cubic ScN; GGA-PBE; incompressibility: 203 GPa; vs measured: bulk modulus 221 GPa (powder, synchrotron XRD in a diamond anvil cell to 53.9 GPa)
LiZnP (space group F$\bar{4}$3m), uniaxial strain ∥ [111]: -2.25%, transverse dimensions constant; r2SCAN+rVV10; strain energy per atom: 3.976 meV atom⁻¹; uniaxial tensile stress (negative in compression): -3.708 GPa